P$_{2}$Se$_{3}$Y$_{4}$ (P$\bar{6}$m2) by MACE-MPA-0 (machine-learned potential) -> energy of formation -1.33 eV/atom
ordered SrZrSe$_{1.5}$Te$_{1.5}$ (Amm2) by PET-OMat-S (machine-learned potential) -> energy of formation -1.27 eV/atom
MoReTe$_{4}$, ultrathin sheet by BLYP -> density of states within about 0.2 eV of the Fermi level 0.361 states/eV per atom
orthorhombic ZnGeN2 (Pna21) by rev-vdW-DF2 -> theoretical band gap 1.66 eV; vs experiment: band gap 3.2 eV
MnNi$_{3}$ (Pm$\bar{3}$m) by LAK -> theoretical band gap 0.00 eV; vs experiment: band gap 0 eV (ordered fcc, metallic, no gap)
ordered Sc$_{0.5}$Al$_{0.5}$N (P$\bar{6}$m2), keeping the GaAlN$_{2}$ lattice by PBE -> mean electron mass 0.49 m_e
CoFePd$_{2}$ (Fm$\bar{3}$m) by PBEsol -> density 10.35 g/cm³, mean distance to the nearest neighbour 2.575 Å, lattice constant a 5.946 Å, mean distance from the Pd site to its 8 nearest neighbours 2.575 Å
ordered Sn$_{0.5}$Ge$_{0.5}$S$_{2}$ (P$\bar{3}$m1), [11$\bar{2}$0]–[0001] shear strain: +1.12% by rev-vdW-DF2 -> energy relative to the unstrained cell 0.078 meV/atom, shear stress 0.115 GPa
F$_{5}$NiRh (Cmcm) by PBE+U -> net moment 0.00 μB/atom
2H-tungsten diselenide (P6$_{3}$/mmc), (0001) plane strained biaxially by +1.5% by GFN1-xTB (tight binding) -> hole mass (harmonic mean over directions) 0.686 m_e, energy relative to the unstrained cell 5.234 meV/atom, mean in-plane stress, positive in tension 2.894 GPa; vs experiment: WSe2 (monolayer, P63/mmc): hole mass 0.45 m_e (monolayer, temperature dependence of Shubnikov-de Haas oscillation amplitude)
zinc-blende CuCl (F-43m), +4.5% uniaxial strain along [110], other dimensions held by PET-OMAD-S+D3(BJ) (machine-learned potential) -> lowest optical phonon at the zone centre (negative if imaginary) 150.6 cm⁻¹
NiPtSi (F$\bar{4}$3m), (110) plane strained biaxially by -3% by SevenNet-0 (machine-learned potential) -> energy relative to the unstrained cell 15.08 meV/atom, mean in-plane stress, positive in tension -6.241 GPa
CSi$_{3}$ (P$\bar{4}$m2) by PBE -> bulk modulus 121 GPa
HfNb2N3 (I4/mmm) by PBE -> energy of formation -1.28 eV/atom
HfO$_{8}$SiSn$_{2}$ (Cmm2) by PBE -> mean electron mass 0.32 m_e
L10 PdPt, (001) plane strained biaxially by -1.5% by revTPSS -> density of states within about 0.2 eV of the Fermi level 1.758 states/eV per atom, energy relative to the unstrained cell 5.178 meV/atom, mean in-plane stress, positive in tension -3.792 GPa
ordered Ga$_{0.75}$Al$_{0.25}$As (P3m1), uniaxial [0001] strain of +1.2% by PBEsol -> energy relative to the unstrained cell 1.392 meV/atom, uniaxial stress, positive in tension 1.635 GPa
FeSi-type RuSi (P213), -0.75% biaxial strain in the (001) plane by HSE06 (remark: doubtful: the step to a band edge, which was taken from another method's bands, may not hold here) -> theoretical smallest direct gap 0.843 eV; vs experiment: unstrained RuSi (P213): band gap 0.31 eV (activated resistivity)
AsGa$_{3}$P$_{2}$ (Imm2) by PBEsol -> theoretical smallest direct gap 1.030 eV
Fe$_{3}$Ni$_{5}$Pt$_{4}$ (Pmmm), uniaxial [001] strain of +1.2% by PBEsol -> volume 12.4 Å³/atom
CrI$_{6}$Li$_{2}$O$_{18}$ (P3) by PBE+U -> lattice constant a 9.346 Å, lattice constant c 5.322 Å
zinc-blende aluminum phosphide by SevenNet-l3i5 (machine-learned potential) -> volume 20.8 Å³/atom
CoPb$_{2}$Se$_{4}$Zn (P4/mmm) by LDA (remark: doubtful) -> net moment 0.20 μB/atom
wurtzite zinc selenide (P6$_{3}$mc) by PBE -> bulk modulus 57 GPa; vs experiment: ZnSe (F-43m): bulk modulus 64.57 GPa
C$_{3}$Ge$_{2}$Si$_{4}$Sn (R3m), pressurized to 6 GPa by GFN1-xTB (tight binding) -> volume 15.1 Å³/atom
CuGaSe$_{2}$ (copper gallium diselenide) (P4/mmm) by r2SCAN -> density of states within about 0.2 eV of the Fermi level 0.400 states/eV per atom, mean Fermi velocity 7.373 10⁵ m/s
Ba$_{2}$O$_{6}$PbZr (P4/mmm), (001) plane strained biaxially by -1.2% by AM05 -> theoretical band gap 0.43 eV
BaMnSb$_{2}$ (I4/mmm) by HSE06 -> theoretical band gap 0.00 eV
HfSSe (P$\bar{3}$m1), pressurized to 8 GPa by PET-OMat-S+D3(BJ) (machine-learned potential) -> volume 19.9 Å³/atom
MgTe (magnesium telluride) (F$\bar{4}$3m) by GW (G₀W₀@LDA) -> theoretical smallest direct gap 3.377 eV; vs experiment: band gap 3.67 eV (2 K)
Na2CoSnO4 (Pc, monoclinic) by PBE+U -> energy of formation -1.80 eV/atom
B$_{2}$NP (P$\bar{4}$m2), Pm-type order, 67% pairs of dissimilar atoms by PET-MAD-S 1.6 (machine-learned potential) -> energy relative to the R3m order -10.33 meV/atom